Simulation summary

Rb (space group Im-3m)
functional: LAK
lattice constant a: 5.650 Å
measured: a = 5.63 Å (bcc)

InSb2Se4Br (space group C2/m, #12)
functional: r2SCAN
lattice constant a: 21.316 Å
lattice constant c: 12.337 Å
cell angle β: 119.43 degrees
measured: a = 20.772, b = 4.002, c = 11.939 Å (293 K, X-ray diffraction, on the paper's own axes)

TbMnO3 (space group Pnma)
functional: BLYP
lattice constant a: 6.050 Å
lattice constant b: 7.420 Å
lattice constant c: 5.373 Å
measured: a = 5.302, b = 5.856, c = 7.4 Å (orthorhombic distorted perovskite, 300 K, Pbnm setting, powder neutron diffraction, on the paper's own axes)

platinum diselenide (space group P-3m1, #164)
functional: HSE06
remark: it relaxed far from the starting structure
lattice constant a: 3.696 Å
lattice constant c: 6.577 Å
measured: a = 3.724, c = 5.062 Å (trigonal, C6)

cubic rubidium sulphide
functional: vdW-DF-cx
lattice constant a: 7.708 Å
measured: a = 7.65 Å (antifluorite)

tetragonal RDP
functional: RPBE
lattice constant a: 7.889 Å
lattice constant c: 7.583 Å
measured: a = 7.58, c = 7.28 Å (H2_2 (KH2PO4 type))

defect chalcopyrite cadmium indium telluride
functional: LAK
lattice constant a: 6.495 Å
lattice constant c: 12.846 Å
measured: a = 6.205, c = 12.401 Å (X-ray diffraction)

fluorite terbium dioxide (space group Fm-3m, #225), 4f electrons treated as valence
functional: BLYP
lattice constant a: 5.384 Å
measured: a = 5.213 Å (fluorite, 298 K)

cotunnite (PbCl2) (space group Pnma)
functional: optB86b-vdW
lattice constant a: 7.576 Å
lattice constant b: 4.530 Å
lattice constant c: 9.095 Å
measured: a = 7.608, b = 4.525, c = 9.03 Å (on the paper's own axes)

L12 FePt3
functional: HSE06
lattice constant a: 3.892 Å
measured: a = 3.9 Å (cP4)

α-P4S3 (space group Pnma)
functional: OFR2
lattice constant a: 10.454 Å
lattice constant b: 9.604 Å
lattice constant c: 13.921 Å
measured: a = 10.456, b = 9.548, c = 13.625 Å (diffraction, on the paper's own axes)

magnesium niobate (space group Pbcn, #60)
functional: r2SCANh
lattice constant a: 14.187 Å
lattice constant b: 5.696 Å
lattice constant c: 5.015 Å
measured: a = 14.188, b = 5.7, c = 5.033 Å (diffraction, on the paper's own axes)